Crystal  Space group  System  Method  Remark  Result  observed
Cu5Zn2  C2/m  -  LDA  doubtful: it includes the strain energy of another functional's geometry  formation enthalpy -0.05 eV atom⁻¹  -
Ga$_2$TeSe  R3m, #160  nanosheet, 2 layers  LDA  doubtful  ionization potential 4.95 eV  -
PdNi$_4$  R$\bar{3}$m, #166  -  MEAM (force field)  -  B$_0$ 187 GPa  -
EuZn$_3$ (110) surface  Fm$\bar{3}$m, #225  7.0 Å film  PBEsol  -  calculated band gap 0.00 eV  -
manganese dioxide  P4$_2$nm, #102  -  r2SCAN  -  maximum site-projected spin moment 2.700 Bohr magnetons  MnO2 (P42/mnm): ordered moment = 2.34 μB (for Mn)
InGa$_2$As$_3$  Cm, #8  -  PBEsol  -  average volume per atom 24.4 Å3/atom  -
Ti$_2$CrN$_3$ (110) surface  I4/mmm, #139  8.4 Å film  PBE  -  surface formation energy 1.07 J/m^2  -
Sr$_2$Ca$_2$SiGe (100) surface  Pmn2$_1$, #31  4.9 Å film  PW91  doubtful: it includes the strain energy of another functional's geometry  surface formation energy 0.54 J/m^2  -
Ga$_3$AlN$_4$  Cm, #8  Ga-site Zn (site 1 of 6), 16.7% Zn  r2SCAN  -  a-axis lattice constant 21.40 angstrom; lattice parameter b 3.161 angstrom; length of lattice vector c 5.493 angstrom; doped-site bond distance d$_{avg}$, averaged over the 4 nearest neighbours 1.990 angstrom; per-atom volume change ΔV/V$_0$ 0.470 %  -
Bi4SSe3Te2  C2/m  sheet, 2 layers  PBE0@PBE  -  calculated E$_g$^dir 1.252 eV  -
MnP-type NiSi  Pnma  (001) surface, 5.6 Å film  LDA  doubtful: it includes the strain energy of another functional's geometry  surface formation energy 2.12 J/m^2  -
ScGeBiTe$_4$  R3m, #160  nanosheet, 1 layer  r2SCAN+rVV10  -  calculated band gap 1.04 eV  -